DFT results

Calculations on In4PAs2Sb [P3m1] (P3m1 order with 30% unlike pairs) with DFT-PBEsol yield a volume of 29 Å³ per atom. Calculations on MnFe2Ni3 [P2/m] (-0.75% biaxial strain in the (001) plane) with MEAM (force field) yield a volume of 11 Å³ per atom. Calculations on Se [C2/m] with PET-OMat-S (machine-learned potential) yield a volume of 24 Å³ per atom. As measured, Se (P21/c) has a volume of 29.81 Å³/atom (299 K, diffraction). With EAM (force field), we obtain for CoAu2Cu [C2/m] (at 3 GPa) a volume of 14 Å³ per atom. With MACE-MPA-0 (machine-learned potential), we obtain for Mg3CO [Cmme] (at 4 GPa) a volume of 13 Å³ per atom. With PW91, we obtain for Heusler LiIrGa2 a volume of 14 Å³ per atom. In the lab, it shows a volume of 13.53 Å³/atom (diffraction). Calculations on NaAgSe [P4/nmm] with DFT (LDA) yield a volume of 20 Å³ per atom. With SevenNet-0 (machine-learned potential), we obtain for InGa3AlP5 [Imm2] a volume of 22 Å³ per atom. Calculations on TiW2NbC4 [Pmm2] with WC yield a volume of 11 Å³ per atom. With rev-vdW-DF2, we obtain for AlB4N4P [Cm] (at 2.5 GPa) a volume of 10 Å³ per atom. With PET-OMAD-S (machine-learned potential), we obtain for YNiC2 [Amm2] a volume of 12 Å³ per atom. With PET-MAD-S 1.6 (machine-learned potential), we obtain for Sb4GaN5 [R3m] (remark: doubtful: it relaxed to a cell whose proportions differ from the given one's by over 8%) a volume of 20 Å³ per atom. Calculations on KNaTa2O6 [P4/mmm] (+2.4% biaxial strain in the (110) plane) with SevenNet-0 (machine-learned potential) yield a volume of 13 Å³ per atom. Calculations on GeSc2Te4 [R-3m] with rVV10 yield a volume of 30 Å³ per atom. Calculations on Ti5Nb [Pmm2] (-2% biaxial strain in the (001) plane) with DFT-PBE yield a volume of 17 Å³ per atom. With DFT-PBEsol, we obtain for SiC2 [P-3m1] a volume of 9 Å³ per atom. Calculations on AgNiPCl [R3m] with DFT-PBEsol yield a volume of 16 Å³ per atom. Calculations on HfZr [P-6m2] with DFT-PBE yield a volume of 23 Å³ per atom. With r²SCAN+D3(BJ), we obtain for BeIBr [Ima2] a volume of 31 Å³ per atom. Calculations on NiPd [Pm-3m] (at 1.5 GPa) with MACE-MPA-0 (machine-learned potential) yield a volume of 13 Å³ per atom. Calculations on SiNbCN [P4/mmm] with DFT-PBE yield a volume of 11 Å³ per atom. Calculations on Al5Sb4As [I-4] with DFT (r2SCAN) yield a volume of 28 Å³ per atom. With rSCAN, we obtain for InP (indium phosphide) a volume of 26 Å³ per atom. Measurements on InP (F-43m) find a volume of 25.41 Å³/atom (diffraction). Calculations on Cu (copper) with EAM (force field) yield a volume of 12 Å³ per atom. Experimentally, it has a volume of 11.79 Å³/atom (293 K, diffraction).